NaP2BiSe6 in P21, +1% biaxial strain in the (001) plane by GGA-PBE -> a 7.119 Å, unit cell dimension b 7.679 Å, lattice parameter c 9.941 Å, D_calc 4.696 g/cm^3, average nearest-neighbor distance 2.362 Å, minimum first-shell distance around Bi 2.876 Å
ordered Ga₀.₅Al₀.₅N in P3m1, No. 156, (0001) in-plane biaxial strain of +1.6% by r²SCAN -> a 3.197 Å, lattice parameter c 15.15 Å, D_calc 4.634 g/cm^3, average nearest-neighbor distance 1.921 Å, minimum first-shell distance around Al 1.895 Å, maximum distance from Al to its first-shell neighbors 1.929 Å
Al8P4Sb3As in R3m, -3% biaxial strain in the (0001) plane by GGA-PBEsol -> a 7.888 Å, lattice parameter c 20.34 Å, D_calc 3.545 g/cm^3, average nearest-neighbor distance 2.411 Å, minimum first-shell distance around Al 2.343 Å, maximum distance from Al to its first-shell neighbors 2.621 Å
Ni₈CoFe₂Mn in Pmm2, No. 25, (010) in-plane biaxial strain of +0.8% by GGA-PBE -> a 3.567 Å, unit cell dimension b 3.542 Å, lattice parameter c 10.72 Å, D_calc 8.523 g/cm^3, average nearest-neighbor distance 2.495 Å, minimum first-shell distance around Co 2.472 Å
CdSb in Pbca by GGA-PBEsol -> a 6.444 Å, unit cell dimension b 8.255 Å, lattice parameter c 8.550 Å, D_calc 6.840 g/cm^3, average nearest-neighbor distance 2.801 Å; vs measured: a = 6.471 Å (286 K, on the paper's own axes), density 6.66 g/cm³
MoWS₃Se, ultrathin sheet by r²SCAN -> a 3.219 Å, unit cell dimension b 5.567 Å, average nearest-neighbor distance 2.423 Å, vertical height h between the lowest and highest atoms 3.263 Å
NbZrHfN₃ in Imm2, No. 44, (100) in-plane biaxial strain of +2.25% by GGA-PBE -> a 3.146 Å, unit cell dimension b 4.605 Å, lattice parameter c 9.867 Å, D_calc 9.401 g/cm^3, average nearest-neighbor distance 2.254 Å, minimum first-shell distance around Zr 2.276 Å
PtAu in R-3m by GGA-PBEsol -> a 2.811 Å, lattice parameter c 14.05 Å, D_calc 20.31 g/cm^3, average nearest-neighbor distance 2.811 Å
Ti₂CaSrO₆ in Cmcm, No. 63, (001) in-plane biaxial strain of +2% by GGA-PBE -> a 7.943 Å, unit cell dimension b 7.954 Å, lattice parameter c 7.707 Å, D_calc 4.358 g/cm^3, average nearest-neighbor distance 2.098 Å, minimum first-shell distance around O 1.957 Å
ZnHgCd₄S₆ in Cm, No. 8, at 1 GPa by GGA-PBE -> a 18.00 Å, unit cell dimension b 4.110 Å, lattice parameter c 8.244 Å, D_calc 5.081 g/cm^3, average nearest-neighbor distance 2.485 Å, minimum first-shell distance around Hg 2.561 Å
HfZrTa2Te8 in P2/m, -1.2% uniaxial strain along [010] by r²SCAN+D3(BJ) -> a 6.647 Å, unit cell dimension b 3.787 Å, lattice parameter c 13.61 Å, D_calc 8.010 g/cm^3, average nearest-neighbor distance 2.832 Å, minimum first-shell distance around Hf 2.850 Å
2H-silver, (0001) in-plane biaxial strain of -2.4% by GGA-PBE -> a 2.860 Å, lattice parameter c 4.897 Å, D_calc 10.32 g/cm^3, average nearest-neighbor distance 2.860 Å, minimum first-shell distance around Ag 2.860 Å, maximum distance from Ag to its first-shell neighbors 2.953 Å; vs measured: unstrained Ag (Fm-3m): density 10.49 g/cm³ (at STP); unstrained Ag (P63/mmc): a = 2.93, c = 4.79 Å (diffraction)
Al4Sb3As in Amm2, +1.6% biaxial strain in the (001) plane by GGA-PBE -> a 4.391 Å, unit cell dimension b 8.781 Å, lattice parameter c 12.02 Å, D_calc 3.926 g/cm^3, average nearest-neighbor distance 2.614 Å, minimum first-shell distance around Al 2.550 Å
ilmenite cadmium metastannate in R3̄, No. 148 by GGA-PBEsol -> a 5.493 Å, lattice parameter c 14.99 Å, D_calc 7.098 g/cm^3, average nearest-neighbor distance 2.095 Å, minimum first-shell distance around Cd 2.227 Å, maximum distance from Cd to its first-shell neighbors 2.460 Å; vs measured: a = 5.453, c = 14.96 Å (ilmenite, 298 K); CdSnO3 (perovskite type, Pnma): density 7.615 g/cm³ (X-ray cell volume)
Al₂GaIn₄P₇ in R3m, No. 160, at 2 GPa by GGA-PBEsol -> a 3.993 Å, lattice parameter c 68.63 Å, D_calc 4.205 g/cm^3, average nearest-neighbor distance 2.404 Å, minimum first-shell distance around Al 2.337 Å, maximum distance from Al to its first-shell neighbors 2.406 Å
TaCsS₃ in P6₃mc, No. 186, (0001) in-plane biaxial strain of -1% by r²SCAN -> a 7.343 Å, lattice parameter c 6.047 Å, D_calc 4.823 g/cm^3, average nearest-neighbor distance 2.585 Å, minimum first-shell distance around Cs 3.675 Å, maximum distance from Cs to its first-shell neighbors 3.786 Å
MoTaGeSi₃ in Amm2, No. 38, (001) in-plane biaxial strain of -0.75% by GGA-PBEsol -> a 4.568 Å, unit cell dimension b 4.572 Å, lattice parameter c 8.080 Å, D_calc 8.537 g/cm^3, average nearest-neighbor distance 2.641 Å, minimum first-shell distance around Mo 2.641 Å
CIPSe, ultrathin sheet by GGA-PBEsol -> a 6.330 Å, average nearest-neighbor distance 2.305 Å, vertical height h between the lowest and highest atoms 3.381 Å, minimum first-shell distance around Se 2.207 Å, maximum distance from Se to its first-shell neighbors 2.207 Å
NbIr₂TiO₈ in Cmmm, No. 65, at 12 GPa by r²SCAN -> a 6.398 Å, unit cell dimension b 6.417 Å, lattice parameter c 6.180 Å, D_calc 8.551 g/cm^3, average nearest-neighbor distance 1.959 Å, minimum first-shell distance around Ti 1.930 Å
Hf3NbN4 in C2/m, -1.2% biaxial strain in the (010) plane by GGA-PBEsol -> a 10.32 Å, unit cell dimension b 3.179 Å, lattice parameter c 5.450 Å, D_calc 12.92 g/cm^3, average nearest-neighbor distance 2.198 Å, minimum first-shell distance around N 2.176 Å
Ag₆TeSe₅ in P3m1, No. 156, (0001) in-plane biaxial strain of -4.5% by GGA-PBE -> a 4.233 Å, lattice parameter c 19.68 Å, D_calc 6.359 g/cm^3, average nearest-neighbor distance 2.553 Å, minimum first-shell distance around Ag 2.557 Å, maximum distance from Ag to its first-shell neighbors 2.763 Å
NbTaO₅ in Pmn2₁, No. 31 by GGA-PBEsol -> a 3.834 Å, unit cell dimension b 3.901 Å, lattice parameter c 12.96 Å, D_calc 6.066 g/cm^3, average nearest-neighbor distance 1.885 Å
MnLi₂O₂F in Cc, No. 9, (001) in-plane biaxial strain of -1% by GGA-PBEsol -> a 5.012 Å, unit cell dimension b 8.654 Å, lattice parameter c 5.065 Å, D_calc 3.858 g/cm^3, average nearest-neighbor distance 1.932 Å, minimum first-shell distance around O 1.888 Å
MoW₂NbSe₈ in Pmm2, No. 25, (010) in-plane biaxial strain of -2.25% by PBE+D3(BJ) -> a 3.243 Å, unit cell dimension b 12.75 Å, lattice parameter c 5.618 Å, D_calc 8.494 g/cm^3, average nearest-neighbor distance 2.528 Å, minimum first-shell distance around Mo 2.522 Å